Ag1 Br2 Cl1 (No. 11) was studied in r²SCAN, where its ΔHf equals -0.30 eV atom⁻¹. Within r²SCAN, ThGe (Fm-3m) is found to have a V/N of 28.3 Å³/atom. As measured, ThGe (Fm-3m) has a volume of 27.45 Å³/atom (diffraction).